Calculated properties

| Formula | Symmetry | Case | experiment | Method | Result |
|---|---|---|---|---|---|
| ZnAl3AsTe4 | P1 | - | - | AK13 | hole mass (harmonic mean over directions) 0.470 m_e |
| Ag3Pd3Sn2 | R3m | - | - | r²SCAN | density of states within about 0.2 eV of the Fermi level 0.311 states/eV per atom |
| BaAgCrTe3 | P21/m | no spin | - | r²SCAN | energy relative to the ferromagnetic start 2465 meV per Cr atom |
| C10H10Au2Cl2N2O2 | P-1 | - | volume = 12.81 Å³/atom (150 K, diffraction) | r²SCAN+rVV10 | volume 12.3 Å³ per atom |
| hexagonal zinc telluride | P63mc | (11-20) in-plane biaxial strain of +3% | ZnTe (P63mc): band gap = 2.3 eV (nanostructure, micro-photoluminescence of single nanowires at room temperature) | HSEsol | calculated band gap 1.63 eV |
| In5B3As5Sb3 | R3m | - | - | PET-OMAD-S (machine-learned potential) | bulk modulus 55 GPa |
| MnFeCo4Ga2 | R3m | 75% unlike-species pairs, R3m ordering | - | r²SCAN | magnetic moment 1.24 μB per atom |
| C2H9N4Te4P | Cc | - | - | rVV10 | hole mass (harmonic mean over directions) 0.799 m_e |